First-principles data

At the HSE06 level, the (110) surface of MnGe4Se5 (I4) (12.3 Å film) shows a theoretical band-gap energy of 1.16 eV.
At the HSE06 level, Y₄Al₅Zn (Amm2, #38) shows a theoretical band-gap energy of 0.00 eV.
At the HSE06 level, Pd₂Cu₇Al₃ (Imm2, #44) shows a theoretical band-gap energy of 0.00 eV.
At the r²SCAN+SOC level, a (100) slab of MgLaCuGa₂ (I4̄m2, #119) (d_slab = 6.4 Å) shows a theoretical band-gap energy of 0.00 eV.
According to HSE12s, Rb₂NaRhBr₆ (P3̄m1, #164) has a theoretical band-gap energy of 3.35 eV.
According to r²SCAN+rVV10, a (110) slab of Zr₂InAl (P4/mmm, #123) (d_slab = 8.6 Å) has a theoretical band-gap energy of 0.00 eV.
According to LDA, the (100) surface of Pb5Se2Te3 (Immm) (6.7 Å film) (remark: doubtful: the cells may differ in a second way, such as a distortion that only some of them made, so their differences needn't come from the stated change) has a theoretical band-gap energy of 0.36 eV.
At the HISS+SOC level, Na4UO5 (I4/m) shows a theoretical band-gap energy of 4.81 eV.
Experiment gives bulk HfS2 (CdI2-type layered hexagonal, P-3m1) a band gap of 2.01 eV (single crystal, 300 K, optical absorption). At the PBEsol level, the (001) surface of HfS2 (Fd-3m) (7.7 Å film) shows a theoretical band-gap energy of 0.63 eV.
According to HSE06, CrNi5 (P-62m) has a theoretical band-gap energy of 0.00 eV.
Experimentally, bulk Pt (Fm-3m) has a band gap of 0 eV (a metal, no gap). At the r2SCAN level, a (110) slab of Pt (I4/mmm, #139) (d_slab = 21.3 Å) shows a theoretical band-gap energy of 0.00 eV.
At the MS0 level, MgHf₂Ir₃ (P4/mmm, #123) shows a theoretical band-gap energy of 0.00 eV.
At the LDA level, the (11-20) surface of Rb2LiIrH6 (P-3m1) (11.8 Å film) shows a theoretical band-gap energy of 2.61 eV.
At the r²SCAN+rVV10 level, BaCaCdAs2 (Cmc21) shows a theoretical band-gap energy of 1.06 eV.
According to HSE06, a (100) slab of Sr₂Ir₂Sn (C2/c, #15) (d_slab = 9.9 Å) has a theoretical band-gap energy of 0.00 eV.
At the r2SCAN level, HfTiAuN (Cmcm) shows a theoretical band-gap energy of 0.00 eV.
Experimentally, bulk Sn (Fd-3m) has a band gap of 0 eV (at an unstated temperature). According to HSE06, a (001) slab of bct Sn (I4/mmm, #139) (d_slab = 11.8 Å) has a theoretical band-gap energy of 0.00 eV.
At the HSE06+D3 level, a two-dimensional structure of In₂S₂Se (R3̄m, #166) (layer count 1) shows a theoretical band-gap energy of 1.41 eV.
At the r2SCAN level, Zr₆AlO (R3̄, #148) shows a theoretical band-gap energy of 0.00 eV.
According to LDA, SrPb2Te2Se (Immm) has a theoretical band-gap energy of 0.97 eV.
Experiment gives NiMnSb (F-43m) a band gap of 0 eV (C1_b half-Heusler, metallic, no gap). According to PBEsol, half-Heusler NiMnSb has a theoretical band-gap energy of 0.00 eV.
According to r²SCAN+rVV10, a (110) slab of ZrRuFeSn (F4̄3m, #216) (d_slab = 4.4 Å) has a theoretical band-gap energy of 0.00 eV.
At the r2SCAN level, InGa2AlP4 (P-42m) shows a theoretical band-gap energy of 1.78 eV.
At the PBEsol level, a (100) slab of LuHOSe (P2₁/m, #11) (d_slab = 5.1 Å) shows a theoretical band-gap energy of 2.51 eV.